TM predicts that PdCd (Pm-3m) has an average volume per atom of 16.7 Å³ per atom. In the lab, PdCd (P4/mmm) shows a volume of 16.64 Å³/atom (diffraction).